We ran HSE06, on the structure from r2SCAN+U, of the electrons alone, at long wavelengths on CaV3O8 (#11) and found that its refractive index n is 2.109 and its Δn is 0.330.

When Gd2W4O15 (#2) is calculated with HSE06, on the structure from r2SCAN+U+rVV10, of the electrons alone, at long wavelengths, the refractive index n is 1.928 and the Δn is 0.101.

When Li5Fe5Cr2O12 (#5) is calculated with HSE06, on the structure from r2SCAN+U, of the electrons alone, at long wavelengths, the refractive index n is 2.265 and the Δn is 0.212.

We ran HSE06, of the electrons alone, at long wavelengths on Sn2MoO6 (#65) and found that its refractive index n is 2.157 and its Δn is 0.200.

We ran PBEsol, of the electrons alone, at long wavelengths on K3ScV2O8 (#164) and found that its refractive index n is 1.901 and its Δn is 0.040.

When fresnoite-type Rb2V3O8 is calculated with HSE06, on the structure from r2SCAN+U, of the electrons alone, at long wavelengths, the refractive index n is 1.762 and the Δn is 0.198.

When Sr2V3O9 (#9) is calculated with HSE06, on the structure from r2SCAN+U, of the electrons alone, at long wavelengths, the refractive index n is 1.964 and the Δn is 0.043.

We ran HSE06, of the electrons alone, at long wavelengths on Zr3TiGe4O12 (#6) and found that its refractive index n is 2.148 and its Δn is 0.144.

When InI2 (#52) is calculated with HSEsol, of the electrons alone, at long wavelengths, the refractive index n is 2.190 and the Δn is 0.106.

When CuBC4N4 (#215) is calculated with r2SCAN, of the electrons alone, at long wavelengths, the refractive index n is 1.773 and the Δn is 0.000.

We ran HSE06, on the structure from r2SCAN, of the electrons alone, at long wavelengths on LiMnTiO4 (#95) and found that its refractive index n is 2.083 and its Δn is 0.161.

We ran HSE06, on the structure from r2SCAN+U, of the electrons alone, at long wavelengths on CrZrSbO6 (P42nm) and found that its refractive index n is 2.085 and its Δn is 0.139.

Experimentally, AgAlS2 (I-42d) has a refractive index of 2.3 (chalcopyrite). We ran r2SCAN, of the electrons alone, at long wavelengths on chalcopyrite AgAlS2 (#122) and found that its refractive index n is 2.300 and its Δn is 0.079.

We ran r2SCAN, of the electrons alone, at long wavelengths on Cs2Th2S5 (Cmce) and found that its refractive index n is 2.321 and its Δn is 0.398.

When TaNb2O6 (P21/c) is calculated with HSE06, of the electrons alone, at long wavelengths, the refractive index n is 2.672 and the Δn is 0.266.

When BaWO4 (I41/a) is measured, the refractive index is 1.84. We ran r2SCAN, of the electrons alone, at long wavelengths on scheelite-type BaWO4 and found that its refractive index n is 1.808 and its Δn is 0.000.

When NiTeO4 (P2/c) is calculated with HSE06, on the structure from r2SCAN+U, of the electrons alone, at long wavelengths, the refractive index n is 2.074 and the Δn is 0.129.

We ran HSE06, of the electrons alone, at long wavelengths on zircon-type TbCrO4 and found that its refractive index n is 2.005 and its Δn is 0.217.

We ran HSE06, on the structure from r2SCAN+U, of the electrons alone, at long wavelengths on NiGa2O4 (#74) and found that its refractive index n is 1.974 and its Δn is 0.016.

When CuV2O6 (#2) is calculated with HSE06, on the structure from r2SCAN+U, of the electrons alone, at long wavelengths, the refractive index n is 2.125 and the Δn is 0.152.

When ordered Ge0.5Si0.5O2 (#82) is calculated with r2SCAN, of the electrons alone, at long wavelengths, the refractive index n is 1.540 and the Δn is 0.009.

When Bi2ZnFe2O8(OH)2 (P21/c) is calculated with PBEsol+U, on the structure from r2SCAN+U, of the electrons alone, at long wavelengths, the refractive index n is 2.785 and the Δn is 0.257.

We ran r2SCAN, of the electrons alone, at long wavelengths on Ca2Ti3O8 (#12) and found that its refractive index n is 2.109 and its Δn is 0.323.